YNi3 in Pm-3m was studied in DFT (LDA), where its mean atomic volume equals 13.1 Å³/atom. In the lab, YNi3 (R-3m) shows a volume of 14.57 Å³/atom (diffraction).
CaAl2S4 in Fd-3m was studied in vdW-DF-cx, where its mean atomic volume equals 21.2 Å³/atom.
Within DFT-PBE, tetragonal KHg4As3 in P4/mmm is found to have a mean atomic volume of 27.0 Å³/atom.
Within PET-OMat-S (machine-learned potential), tetragonal ordered Hf0.25Zr0.75O2 in P-42m is found to have a mean atomic volume of 11.5 Å³/atom.
Within PET-MAD-S 1.6 (machine-learned potential), MgAl2 in Cmcm is found to have a mean atomic volume of 17.8 Å³/atom.
Within DFT-PBE, Nb2CoInS2 in Pm (+3% biaxial strain in the (001) plane) is found to have a mean atomic volume of 17.0 Å³/atom.
Within PBE+D3(BJ), hexagonal ordered W0.5Mo0.5O2 in P-6m2 is found to have a mean atomic volume of 11.5 Å³/atom.
Dy7Eu4Ni4In9 in Cmmm was studied in PBE+U, where its mean atomic volume equals 24.9 Å³/atom.
Si-III was studied in WC, where its mean atomic volume equals 18.1 Å³/atom. Experiment gives Si (Ia-3) a volume of 18.26 Å³/atom (diffraction).
Within DFT-r2SCAN, cubic KOs2S6 in Fd-3m (2 GPa) is found to have a mean atomic volume of 22.9 Å³/atom.
Within DFT-r2SCAN, Sr2ZrTiO6 in P4/mmm is found to have a mean atomic volume of 13.2 Å³/atom.
Within DFT (LDA), trigonal ordered In0.5Al0.5P0.5Sb0.5 in P3m1 is found to have a mean atomic volume of 26.6 Å³/atom.